spinel CuCr2Se4: theory against experiment

### Lattice constant a
| source | value | notes |
|---|---|---|
| LDA | 10.09 Å | calculated |
| PBEsol | 10.22 Å | calculated |
| PBE | 10.41 Å | calculated |
| experiment | 10.365 Å | spinel |
| experiment | 10.36 Å | spinel |

### Net moment
| source | value | notes |
|---|---|---|
| WC | 0.737 μB/atom | calculated |
| PBE | 0.739 μB/atom | calculated |
| SCAN | 0.761 μB/atom | calculated |
| HSE03 | 0.803 μB/atom | calculated |
| HSE06 | 0.811 μB/atom | calculated |
| PBEsol | 0.735 μB/atom | calculated |
| LDA | 0.726 μB/atom | calculated |
| r2SCAN+rVV10 | 0.749 μB/atom | calculated |
| LAK | 0.751 μB/atom | calculated |
| r2SCAN | 0.751 μB/atom | calculated |
| experiment | 0.7186 μB | saturation moment per atom, 4.2 K, magnetometry |
| experiment | 0.706 μB | saturation moment per atom, normal spinel |
| experiment | 0.719 μB/atom | give or take 0.13, at 4.2 K, by magnetisation measurement |

### Resistivity at 300 K
| source | value | notes |
|---|---|---|
| PBEsol | 71 μΩ cm | calculated |
| experiment | 280 μΩ cm | spinel, polycrystal, 298 K, hot-pressed, >90% dense, Van der Pauw |

### Bulk modulus
| source | value | notes |
|---|---|---|
| r2SCAN | 80 GPa | calculated |
| experiment | 82 GPa | powder, 300 K, diamond-cell X-ray diffraction in helium |

### Volume
| source | value | notes |
|---|---|---|
| PBE | 20.09 Å³/atom | calculated |
| PBEsol | 19.08 Å³/atom | calculated |
| CHGNet 0.3.0 (machine-learned potential) | 20.2 Å³/atom | calculated |
| r2SCAN+rVV10 | 19.67 Å³/atom | calculated |
| WC | 19.71 Å³/atom | calculated |
| SevenNet-l3i5 (machine-learned potential) | 20.1 Å³/atom | calculated |
| LDA | 18.36 Å³/atom | calculated |
| r2SCAN | 19.94 Å³/atom | calculated |
| PET-OMat-S (machine-learned potential) | 20.05 Å³/atom | calculated |
| experiment | 19.72 Å³/atom | 293 K, diffraction |

### Band gap
| source | value | notes |
|---|---|---|
| WC | 0.00 eV | calculated |
| PBE | 0.00 eV | calculated |
| LDA | 0.00 eV | calculated |
| PBEsol | 0.00 eV | calculated |
| LAK | 0.00 eV | calculated |
| r2SCAN+rVV10 | 0.00 eV | calculated |
| SCAN | 0.00 eV | calculated |
| HSE06 | 0.00 eV | calculated |
| HSE03 | 0.00 eV | calculated |
| r2SCAN | 0.00 eV | calculated |
| experiment | 0 eV | spinel, metallic, no gap |

### Density
| source | value | notes |
|---|---|---|
| r2SCAN | 5.75 g/cm³ | calculated |
| PBEsol | 6.01 g/cm³ | calculated |
| PBE | 5.697 g/cm³ | calculated |
| LDA | 6.245 g/cm³ | calculated |
| r2SCAN+rVV10 | 5.83 g/cm³ | calculated |
| experiment | 5.818 g/cm³ | spinel, ceramic, X-ray density |